Computed values

Calculations on Ag2Th2O5 (space group C2/m) with r²SCAN+rVV10 yield a cell volume per atom of 18.2 Å³/atom. Calculations on Cs2KBP2 (space group R-3m) with r²SCAN+rVV10 yield a cell volume per atom of 32.2 Å³/atom. With PBEsol, we obtain for Na2FeRhO6 (space group R3) a cell volume per atom of 11.6 Å³/atom. With r2SCAN, we obtain for BaMnRuSb2 (space group P4/nmm) a cell volume per atom of 26.5 Å³/atom. Calculations on KFe2F6 (space group Cmmm) with r2SCAN yield a cell volume per atom of 14.0 Å³/atom. With vdW-DF-cx, we obtain for SnSe (space group P4/nmm) a cell volume per atom of 26.7 Å³/atom. As measured, SnSe (Fm-3m) has a volume of 27.27 Å³/atom (diffraction). With HSE06, we obtain for CuMnF4 (space group P21/c) a cell volume per atom of 12.5 Å³/atom. Calculations on KBeH3 (space group C2/m) with HSE06 yield a cell volume per atom of 13.7 Å³/atom. In experiments on KBeH3 (P21/c), the volume is 16.82 Å³/atom (diffraction). Calculations on Gd3O3N (space group Cmcm) with r2SCAN yield a cell volume per atom of 14.8 Å³/atom. Calculations on Sr2CrMn2P3 (space group P3m1) with r2SCAN yield a cell volume per atom of 22.2 Å³/atom. Calculations on Ca4Fe3O9 (space group Cm) with r2SCAN yield a cell volume per atom of 11.9 Å³/atom. With r2SCAN, we obtain for Ba2TaO3(BO3) (space group P-1) a cell volume per atom of 15.3 Å³/atom. Calculations on K2CaFeO4 (space group I-4) with r²SCAN+rVV10 yield a cell volume per atom of 16.0 Å³/atom. Calculations on Li2Pt (space group P6/mmm) with PBE yield a cell volume per atom of 13.6 Å³/atom. When Li2Pt (P6/mmm) is measured, the volume is 13.46 Å³/atom (diffraction). With r²SCAN+rVV10, we obtain for SrZrN2 (space group R-3m) a cell volume per atom of 14.5 Å³/atom. Calculations on HfOsGe (space group Pnma) with PBE yield a cell volume per atom of 16.8 Å³/atom.